DFT results

orthorhombic Fe1 Ni1 Pt2 [Cmmm], (001) in-plane biaxial strain of +2% | GGA-PBEsol | computed band gap 0.00 eV
cubic Ac (actinium) [Fm-3m] | GGA-PBEsol | Poisson's ratio (Hill average) 0.250 | longitudinal speed of sound in a polycrystal 2.281 km/s | transverse speed of sound in a polycrystal 1.317 km/s | elastic Debye temperature 125.0 K
rhombohedral Bi1 K2 O6 Sb1 [R3], (10-10) in-plane biaxial strain of -3% | GGA-PBE | volume 16.4 Å³/atom
ordered W0.5Mo0.5S2, atomically thin sheet, uniaxial strain of +1% in the sheet plane, transverse to the shortest primitive vector | r²SCAN | electron effective mass 0.36 m_e
monoclinic Ag2 Mg1 [C2/c] | PET-OMAD-S (machine-learned potential) | volume 17.2 Å³/atom
monoclinic ordered Ge0.125Si0.875 [Cm], at p = 0.5 GPa | GGA-PBEsol (remark: without LO-TO splitting) | highest zone-center phonon 504 cm-1
tetragonal Ba1 Bi1 Na1 O6 Zr1 [P4/nmm] | HSE06@PBE | computed band gap 2.85 eV
hexagonal ordered Ta0.25Nb0.75N [P-6m2], ε = +1.6% along [11-20], all other strain components zero | GGA-PBE | density of states within about 0.2 eV of the Fermi level 0.204 states/eV per atom | energy relative to the unstrained cell 4.751 meV/atom | uniaxial stress, positive in tension 8.973 GPa
Al1 Ga2 In3 Se6, atomically thin sheet, in-plane strain: +1.2%, biaxial | PW91 (remark: doubtful) | electron affinity 4.29 eV
trigonal Al2 Cu6 Ga1 In3 O12 [P-31m], (0001) in-plane biaxial strain of +1% | PET-OMat-S (machine-learned potential) | volume 12.6 Å³/atom
hexagonal LiCl (lithium chloride) [P6_3mc], shear strain of +4.5% between the [0001] and [11-20] directions | GGA-PBEsol (remark: without LO-TO splitting) | highest zone-center phonon 374 cm-1 [lab value: LiCl (Fm-3m): highest zone-centre phonon 201 cm⁻¹ (film, far-infrared transmission)]
rhombohedral Cd2 Pb2 Se5 Sn1 [R3m] | PET-OMAD-S (machine-learned potential) | shear modulus (Hill average) 22.27 GPa | Young's modulus (Hill average) 58.82 GPa | elastic constant C11 80.27 GPa | elastic constant C12 36.00 GPa | elastic constant C13 45.46 GPa | elastic constant C33 77.50 GPa
t-hafnium oxide | GGA-PBEsol | density 10.80 g/cm³ | mean distance to the nearest neighbour 2.057 Å | lattice constant a 3.552 Å | lattice constant c 5.131 Å | shortest distance from Hf to another atom 2.057 Å [lab value: HfO2 (tetragonal, P42/nmc): density 10.01 g/cm³ (high-temperature phase)]
B2NAs [P3m1] | GFN1-xTB (tight binding) | bulk modulus 231 GPa
Cu2O [Pn-3m] | MACE-MPA-0+D3(BJ) (machine-learned potential) | volume 12.8 Å³/atom [lab value: volume 12.97 Å³/atom (diffraction)]
trigonal S5 Se1 Zn6 [P3m1] | HSE06@PBE | computed band gap 2.74 eV
rhombohedral Ge6 Si3 Sn5 [R3m], (0001) in-plane biaxial strain of -1% | GGA-PBEsol | energy relative to the unstrained cell 2.472 meV/atom | mean in-plane stress, positive in tension -1.435 GPa
CuZr [Pm-3m], -1.5% biaxial strain in the (111) plane | PET-OMat-S (machine-learned potential) (remark: without LO-TO splitting) | highest zone-center phonon 169 cm-1
α-tin selenide [Pnma], shear strain of +1.2% between the [001] and [100] directions | HSE06@PBE (remark: doubtful: the step to a band edge, which was taken from another method's bands, may not hold here) | computed band gap 1.25 eV [lab value: unstrained SnSe (Pnma): band gap 0.91 eV (300 K, optical absorption edge)]
monoclinic ordered Hf0.25Zr0.75Si [Pm], shear strain of +3.6% between the [100] and [010] directions | vdW-DF-cx | density of states within about 0.2 eV of the Fermi level 0.255 states/eV per atom | energy relative to the unstrained cell 5.766 meV/atom | shear stress 2.945 GPa
tetragonal PbTiO3 [P4mm], +2.4% biaxial strain in the (001) plane, other dimensions held | GGA-PBEsol (remark: without LO-TO splitting) | highest zone-center phonon 666 cm-1 [lab value: unstrained PbTiO3 (tetragonal perovskite, P4mm): highest zone-centre phonon 626.8 cm⁻¹ (ceramic, 300 K, unpolarised Raman)]
monoclinic P4S5 (tetraphosphorus pentasulfide) [P2_1/m], ε_[001] = +0.75%, uniaxial | r2SCAN+D3(BJ) (remark: doubtful) | hole mass (harmonic mean over directions) 2.195 m_e
orthorhombic ordered Ga0.5In0.5As0.5Sb0.5 [Pmm2], ε_[010] = +1%, uniaxial | GGA-PBE (remark: without LO-TO splitting) | highest zone-center phonon 212 cm-1
monoclinic Co3 Ni1 Ru1 Si10 [Cm] | PET-OMat-S (machine-learned potential) | formation energy -0.40 eV/atom